CdHg3S2TeSe (Imm2, No. 44), Imm2 order with 50% unlike pairs by PBEsol => volume 28.4 Å³/atom
TaTi2Cr4Mo (Pmmm) by N12 => volume 13.6 Å³/atom
Sr2Pd4ZnPb3 (P-4m2, No. 115) by SevenNet-0 (machine-learned potential) => volume 24.5 Å³/atom
GaAl2Sb3 (P6_3mc, No. 186) by r2SCAN => volume 29.3 Å³/atom
PbGeSeO6 (P312), -0.75% uniaxial strain along [0001] by MACE-MPA-0 (machine-learned potential) => volume 13.3 Å³/atom
SrMg3PbN4 (Cm, No. 8), +3% uniaxial strain along [001] by r2SCAN => volume 14.9 Å³/atom
Ti3MoGa2 (Cmmm, No. 65) by r2SCAN+SOC => volume 15.6 Å³/atom
C13H11Br2N2Sb (Cm), at 4 GPa by HSE06 => volume 10.5 Å³/atom; vs measured: C13H11Br2N2Sb (Cm) at ambient pressure: volume 12.23 Å³/atom (120 K, diffraction)